First-principles data

[HSEsol] Hf2ZrTiSe8 (space group I-42m): computed direct band gap = 1.049 eV
[rev-vdW-DF2] CuGeO₄Sn₂ (space group Cm): crystallographic density Dx = 6.073 g/cc, average nearest-neighbor distance ⟨dNN⟩ = 2.025 angstrom, a = 4.949 angstrom, unit-cell parameter b = 4.509 angstrom, lattice parameter c = 10.91 angstrom, lattice angle β of the conventional cell = 100.7 deg
[r²SCAN] ordered Sn₀.₆₂₅Si₀.₃₇₅ (space group P4̄3m) (remark: without LO-TO splitting): top zone-centre optical mode = 335 cm⁻¹
[GGA-PBEsol] SiTiV (space group R3m), under 6 GPa pressure: a = 6.786 angstrom, lattice parameter c = 13.26 angstrom, crystallographic density Dx = 4.782 g/cc, average nearest-neighbor distance ⟨dNN⟩ = 2.390 angstrom, shortest Ti nearest-neighbour distance = 2.403 angstrom, distance from Ti to its farthest first-shell neighbor = 2.759 angstrom
[LDA] NbSi₄Ti₂V (space group Pmmm): density of states N(E) averaged over approximately EF ± 0.2 eV = 0.569 states/eV per atom
[LDA] As₂Co₂Sr (space group I4/mmm), +6.75% [001]/[110] shear strain: total magnetic moment per atom = 0.12 μB per atom
[BLYP] ordered Ru₂Hf₀.₅Ti₀.₅Si₂ (space group P4/mmm): volume per atom = 16.2 A^3/atom
[GGA-PBE] BiCuSeO (space group P4/nmm), at 16 GPa: a = 3.836 angstrom, lattice parameter c = 8.334 angstrom, crystallographic density Dx = 9.954 g/cc, average nearest-neighbor distance ⟨dNN⟩ = 2.364 angstrom, shortest Cu nearest-neighbour distance = 2.436 angstrom, distance from Cu to its farthest first-shell neighbor = 2.712 angstrom; vs experiment: BiCuSeO (ZrCuSiAs type, P4/nmm) at ambient pressure: density = 8.9 g/cm³ (298 K, theoretical density from lattice parameters); BiCuSeO (ZrCuSiAs-type tetragonal, P4/nmm) at ambient pressure: a = 3.921, c = 8.913 Å (powder, XRD refinement)